Computed values

At the DFT-PBE level, ScNbVMo [Pm] (+2.25% uniaxial strain along [100]) (remark: doubtful) shows a b of 4.378 Å, a unit-cell parameter c of 5.519 Å and a largest Sc–ligand distance in the first coordination shell of 3.545 Å. At the DFT-PBE level, V$_{3}$Ga [Cmmm] (remark: doubtful) shows a b of 4.163 Å. At the rev-vdW-DF2 level, Cu$_{3}$GeO$_{4}$ [Cm] shows a b of 3.907 Å, a unit-cell parameter c of 8.906 Å, a theoretical density of 6.051 g/cm3, a mean nearest-neighbor separation of 1.935 Å, a ∠(a, c) of the conventional cell of 107.6 deg and a largest Ge–ligand distance in the first coordination shell of 2.113 Å. At the rev-vdW-DF2 level, alpha-GeSe [Pnma] (remark: doubtful) shows a b of 3.898 Å and a unit-cell parameter c of 4.372 Å. In the lab, it shows a = 10.82, b = 3.85, c = 4.4 Å (diffraction, on the paper's own axes). According to DFT-PBEsol, MnCoB2 [P21/m] (remark: not the ground state; doubtful) has a b of 2.972 Å and a unit-cell parameter c of 5.630 Å. According to DFT-PBE, monoclinic Cs2F4I2Pd [C2/m, monoclinic] (-1% strain applied along the [010] axis) has a b of 7.304 Å. According to PBE+D3(BJ), HfCl$_{4}$ [C2/c] (remark: doubtful) has a b of 7.330 Å. According to DFT-PBEsol, SnPtS$_{2}$Te$_{2}$ [P2/m] (-0.75% biaxial strain in the (001) plane) has a b of 3.874 Å, a unit-cell parameter c of 6.659 Å, a theoretical density of 7.341 g/cm3, a mean nearest-neighbor separation of 2.532 Å, a smallest first-neighbour distance of sulfur of 2.394 Å and a largest S–ligand distance in the first coordination shell of 2.651 Å. According to PBE+D3(BJ), NaI [Cmmm] (remark: doubtful) has a b of 6.737 Å. According to DFT-PBE, In$_{5}$PdSn$_{2}$ [Pmm2] (remark: doubtful) has a b of 8.827 Å. At the DFT-PBEsol level, a 2D sheet of BiAsN$_{2}$F$_{2}$ (remark: doubtful) shows a b of 5.858 Å. At the DFT-PBEsol level, BaSrTi$_{2}$O$_{6}$ [Pmm2] (-0.5% biaxial strain in the (100) plane) shows a b of 7.821 Å and a unit-cell parameter c of 3.961 Å. According to rev-vdW-DF2, AlBN2 [Amm2] (at 3 GPa) has a b of 2.781 Å, a unit-cell parameter c of 15.09 Å, a theoretical density of 2.971 g/cm3, a mean nearest-neighbor separation of 1.573 Å, a smallest first-neighbour distance of nitrogen of 1.429 Å and a largest N–ligand distance in the first coordination shell of 1.702 Å. At the DFT-PBEsol level, MnTe [Cmcm] (-1% uniaxial strain along [010]) shows a b of 7.314 Å. According to DFT-PBE, a 2D sheet of Sn$_{2}$SSe (remark: doubtful) has a b of 4.405 Å. At the DFT-PBEsol level, NaFeO$_{2}$ [C2/m] (+2% biaxial strain in the (001) plane) (remark: doubtful) shows a b of 3.009 Å, a mean nearest-neighbor separation of 2.105 Å, a smallest first-neighbour distance of oxygen of 2.016 Å and a largest O–ligand distance in the first coordination shell of 2.122 Å.